DFT results

crystal, space group, case, functional, remark, result, measured
SnBaO3, R-3c, -, DFT-PBEsol, doubtful, direction-averaged optical dielectric constant 4.978; static refractive index n(0) averaged over directions 2.231, "SnBaO3 (Pm-3m): refractive index = 1.94 (single crystal, at 1000 nm, melt-grown); SnBaO3 (cubic perovskite, Pm-3m): electronic permittivity = 4.3 (single crystal, 300 K, spectroscopic ellipsometry)"
Tl2HSBr, P4mm, on the lattice of Tl2HSI, DFT (LDA), "doubtful: differences from other cells or methods may come from unequal k-meshes, smearings or other settings", direction-averaged optical dielectric constant 6.495, -
CdCs2S2, Ibam, -, r2SCAN+D3(BJ)-ATM, -, direction-averaged optical dielectric constant 3.763; static refractive index n(0) averaged over directions 1.940, -
scheelite-type MoCaO4, I4_1/a, -, SG4, -, direction-averaged optical dielectric constant 3.991; static refractive index n(0) averaged over directions 1.998; Δn (n_e − n_o) 0.008, "refractive index = 1.974 (powellite, tetragonal, at 589 nm), size of the birefringence = 0.011 (powellite, at 589 nm)"